First-principles data

According to rev-vdW-DF2, the (11-20) surface of Ti2CSb (R-3m) (9.6 Å film) has a density of states within about 0.2 eV of the Fermi level of 0.713 states/eV per atom.

According to HSE06 hybrid DFT, the (110) surface of Ag2CdSiS2Se2 (Fmm2) (8.5 Å film) has an electron affinity of 5.06 eV.

According to r2SCAN+SOC, Nb₃Ta₂HfC₆ (P3m1, trigonal) has a density of states within about 0.4 eV of the Fermi level of 0.312 states/eV per atom.

At the GAM level, Ca₆Sc₂N₂BiSb₃ (C2, monoclinic) shows a volume of 25.7 Å³ per atom.

Experiment gives Mo0.25W0.75S2 (alloy, P63/mmc) an optical gap of 1.9 eV (1 layer, reflectance contrast at room temperature). At the r2SCAN+rVV10 level, W3MoS8 (Pm) shows a computed band gap of 1.08 eV.

According to TASK, N substituting for O (site 2 of 2) in CuAsO4 (C2/c) (12.5% N) has a net spin moment of the cell of 0.998 μB and a largest spin moment on one atom of 0.793 μB.

According to GGA-PBEsol, In₄CuNi (P4/mmm, tetragonal) has a bulk modulus of 84 GPa.

According to r2SCAN meta-GGA, the ScRbTe₂ (11-20) surface (R-3m, rhombohedral) (4.3 Å thick film) has a computed smallest direct gap of 2.162 eV.

At the MACE-MPA-0 (machine-learned potential) level, AlAsO₄ (aluminium arsenate) (Cmmm, orthorhombic) (remark: without LO-TO splitting) shows a top optical phonon of 795 cm⁻¹.

According to r2SCAN meta-GGA, a neutral Zr vacancy (site 4 of 4) in Zr7C2N5 (C2/m) (42-atom cell) has a density of states within about 0.4 eV of the Fermi level of 0.219 states/eV per atom.

According to MS1, a film, in (11-20) orientation, of BaGeAs (thickness ≈ 9 Å, Al substituted for the outermost As) has a computed band gap of 0.00 eV.

As measured, CdSiP2 (I-42d) has a = 5.678, c = 10.431 Å (chalcopyrite, 298 K) and a density of 4 g/cm³ (chalcopyrite). At the HSE06 hybrid DFT level, cadmium silicon diphosphide chalcopyrite shows a lattice constant a of 5.694 Å, a lattice constant c of 10.49 Å, a density of 3.956 g/cm³, a mean distance to the nearest neighbour of 2.333 Å and a shortest distance between two atoms of 2.255 Å.

According to BEEF-vdW, silver at the gold position (Ag_Au) (site 1 of 2) in Au₃V (I4/mmm, tetragonal) (site fraction 1/24) (remark: doubtful: it includes the strain energy of another functional's geometry) has a substitution energy of 0.19 eV.

At the GGA-PBEsol level, a neutral aluminum vacancy (V_Al) (site 2 of 5) in ordered In₀.₁₂₅Ga₀.₂₅Al₀.₆₂₅As (Cm, monoclinic) (32-site supercell) (remark: doubtful) shows a net spin moment of the cell of 0.289 μB and a largest spin moment on one atom of 0.069 μB.

According to DFT-LDA, the Pb₂MgSSe₂ (100) surface (Imm2, orthorhombic) (8.1 Å thick film) has an electron affinity of 3.59 eV.

According to DFT-LDA, gallium at the silicon position (Ga_Si) in GeSiC (I-4m2, tetragonal) (site fraction 1/10) (remark: doubtful: it includes the strain energy of another functional's geometry) has a substitution energy of -0.63 eV.